Calculated properties

- ZnGa2SeTe3 (C2): r2SCAN meta-GGA electron band mass 0.22 m₀
- ScIn3S6 (R-3), +1% biaxial strain in the (10-10) plane: PET-OMat-S (machine-learned potential) E_strain 1.460 meV per atom, mean in-plane stress (negative in compression) 1.038 GPa
- trigonal Al10 Ti1 W1 (P312, No. 149): r2SCAN meta-GGA (remark: doubtful) maximum spin magnetic moment on a single atom 0.783 Bohr magnetons
- CdS (P42/mnm): DFT (PBEsol) atomic volume 26 Å3/atom; vs experiment: CdS (F-43m): volume 24.81 Å³/atom (diffraction)
- tetragonal Ba3 Cl2 O5 Tb2 (I4/mmm, No. 139): DFT (PBEsol) G_H 31.19 GPa, Hill-averaged Young's modulus 81.81 GPa, c11 128.2 GPa, c12 72.26 GPa, c13 40.29 GPa, c33 102.2 GPa
- monoclinic Cu1 Se3 Sn1 Sr1 (P2₁/m, No. 11): PET-OMat-S (machine-learned potential) bulk modulus B 31 GPa
- NiAu5Ag2 (I4/mmm): DFT (PBEsol) atomic volume 16 Å3/atom
- monoclinic Hf1 N6 Sc5 (C2/m, No. 12), under uniaxial strain of -1.5% in the [100] direction, other dimensions fixed: DFT (PBEsol) average DOS within approximately ±0.4 eV of the Fermi level 0.119 states/eV per atom, E_strain 3.822 meV per atom, applied uniaxial stress (σ > 0 for tension) -7.152 GPa
- MgCd5S5Se (P3m1): rSCAN electron band mass 0.16 m₀
- orthorhombic C1 Hf4 O1 (Cmmm, No. 65): MS-B86bl (remark: doubtful: it includes the strain energy of another functional's geometry) formation energy -1.2 eV per atom
- VFe3 (Pm-3n): PET-OMat-S (machine-learned potential) formation energy -0.1 eV per atom
- triclinic Ba8 Ge1 P8 Sn3 (P1, No. 1): HSE06 hybrid DFT computed E_g^dir 0.935 eV
- thortveitite (scandium disilicate): vdW-DF-cx (remark: doubtful: it includes the strain energy of another functional's geometry) formation energy -3.3 eV per atom
- orthorhombic Al1 N3 Sc2 (Cmc2₁, No. 36): DFT (PBEsol) lowest zone-center optical phonon frequency (negative if imaginary) 214.6 1/cm
- orthorhombic Ag1 In4 Li1 Si2 Sr2 (Amm2, No. 38): PET-OMat-S (machine-learned potential) atomic volume 25 Å3/atom
- hexagonal Cr1 N4 V2 W1 (P6̄m2, No. 187): optB88-vdW average DOS within approximately ±0.2 eV of the Fermi level 0.572 states/eV per atom
- rhombohedral Sb2 V3 W3 (R32, No. 155): SevenNet-l3i5 (machine-learned potential) c44 61.34 GPa, Poisson's ratio (Voigt–Reuss–Hill average) 0.386, polycrystalline longitudinal sound velocity 4.768 km/s, isotropic aggregate V_S 2.053 km/s, Debye temperature derived from elastic moduli 274.5 K
- Li8SnGeO8 (Amm2): WC hole eff. mass (directional harmonic avg.) 1.562 m₀
- orthorhombic Cl1 S1 Sc1 (Pmmn, No. 59): r2SCAN+D3(BJ) formation energy -2.4 eV per atom
- trigonal Ba1 Co1 O6 Sc1 (P312, No. 149), at the lattice parameters of BaScIrO₆: r2SCAN meta-GGA average DOS within approximately ±0.2 eV of the Fermi level 0.572 states/eV per atom, spin polarization P close to the Fermi level -100 %, maximum spin magnetic moment on a single atom 1.572 Bohr magnetons
- lanthanum zirconate pyrochlore, (001) in-plane biaxial strain of -1%: HSE06 hybrid DFT (remark: doubtful) hole eff. mass (directional harmonic avg.) 0.802 m₀
- rock-salt HgSe (Fm-3m): r2SCAN+D3(BJ)-ATM formation energy -0.1 eV per atom; vs experiment: HgSe (F-43m): formation enthalpy -10.4 kcal/mol (298 K)
- trigonal Ge4 Ni4 Pt3 Ru1 (P3m1, No. 156): r2SCAN meta-GGA (remark: doubtful: it relaxed to a cell whose proportions differ from the given one's by over 8%) atomic volume 14 Å3/atom
- monoclinic As3 Ba6 P1 (Cm, No. 8): DFT-LDA (remark: doubtful) electron band mass 0.47 m₀
- tetragonal Be3 Cd2 Te5 (I4̄m2, No. 119): DFT (PBEsol) bulk modulus B 52 GPa
- rhombohedral O9 Pb3 Sc4 (R3, No. 146): DD-r2SCANH computed E_gap 3.6 eV
- tetragonal Ag1 H4 N1 Te4 W1 (I4̄, No. 82): HSE06+D3 a-axis lattice constant 8.833 Å, cell parameter along the c axis 6.119 Å, ρ 5.706 g/cm³, mean nearest-neighbour distance 1.872 Å
- Cs2HfCl4Br2 (C2/m): DFT (PBEsol) atomic volume 32 Å3/atom
- rhombohedral Pb3 S5 Zn2 (R3m, No. 160): HSE06 hybrid DFT computed E_g^dir 1.736 eV
- monoclinic As4 Ta3 W1 (Pm, No. 6): r2SCAN meta-GGA atomic volume 17 Å3/atom
- trigonal Cl6 Li2 Te1 (P3̄1c, No. 163): PBEsol+D3 electron band mass 1.52 m₀
- hexagonal Fe6 P4 Zr1 (P6̄m2, No. 187): HSE06 hybrid DFT computed E_gap 0.0 eV